Simulation summary

ScZnAlC<sub>2</sub> (P-4m2), pressure: 3 GPa
functional: PBE0
theoretical minimum vertical band gap: 2.151 eV

NiFe (R-3m)
functional: PBE
total magnetic moment per atom: 1.61 Bohr magnetons per atom
experimental value: Fe0.5Ni0.5 (alloy, Fm-3m): saturation moment per atom 1.65 μB (magnetisation)

LiCuS (P-42m)
functional: PBE
m<sub>e</sub>*: 0.15 m_0

W2Re2Se7Te (Pm)
functional: r2SCAN+D3(BJ)
DOS near E<sub>F</sub> (about ±0.4 eV): 0.377 states/eV per atom

Mg<sub>3</sub>ZnO<sub>4</sub> (R-3m), pressure: 6 GPa
functional: PBEsol
lattice parameter a: 2.958 Å
length of lattice vector c: 28.90 Å
ρ: 4.601 g/cm³
mean nearest-neighbour distance: 2.082 Å

B2 ScAl (Pm-3m), (001)-plane biaxial strain: -1%
functional: optB88-vdW
DOS near E<sub>F</sub> (about ±0.2 eV): 0.424 states/eV per atom
mean magnitude of the group velocity on the Fermi surface: 4.343 10⁵ m/s
strain energy: 0.515 meV per atom
avg. in-plane stress (+ = tension): -0.420 GPa

infinite-layer CaFeO<sub>2</sub> (P4/mmm)
functional: PBEsol
atomic volume: 11.3 A^3/atom
experimental value: volume 12.69 Å³/atom (diffraction)

Ruddlesden-Popper Sr<sub>3</sub>Mo<sub>2</sub>O<sub>7</sub>
functional: PW91
DOS near E<sub>F</sub> (about ±0.4 eV): 0.374 states/eV per atom

Hf<sub>2</sub>MoN<sub>3</sub> (P-3m1), (0001)-plane biaxial strain: +2.4%
functional: PET-OMAD-S (machine-learned potential)
strain energy: 18.78 meV per atom
avg. in-plane stress (+ = tension): 10.90 GPa

SbNbC<sub>2</sub>, free-standing 2D crystal, uniaxial strain ε<sub>yy</sub> = +1.2%, y in-plane and ⊥ shortest lattice vector
functional: PBEsol
direction-averaged hole mass m<sub>h</sub> (harmonic mean): 0.678 m_0
strain energy: 1.394 meV per atom
in-plane uniaxial stress (+ tensile, − compressive): 1.570 N/m

CdSn<sub>3</sub>S<sub>4</sub> (R-3m)
functional: PET-MAD-S 1.6 (machine-learned potential)
incompressibility: 60 GPa

Ge<sub>2</sub>CO<sub>2</sub> (I-4m2)
functional: PBE+D3(BJ)
remark: doubtful
direction-averaged hole mass m<sub>h</sub> (harmonic mean): 0.652 m_0

fcc Mo
functional: LDA
DOS near E<sub>F</sub> (about ±0.2 eV): 1.275 states/eV per atom
mean magnitude of the group velocity on the Fermi surface: 5.382 10⁵ m/s

Ti<sub>2</sub>NbTa<sub>2</sub>C<sub>5</sub> (R3m), -1% [0001] uniaxial strain
functional: PBEsol
atomic volume: 10.5 A^3/atom

NbRe<sub>3</sub> (P4/mmm)
functional: PBEsol
atomic volume: 15.2 A^3/atom

MgYAuPb (F-43m), (001)-plane biaxial strain: +2%
functional: MS2
avg. in-plane stress (+ = tension): 1.698 GPa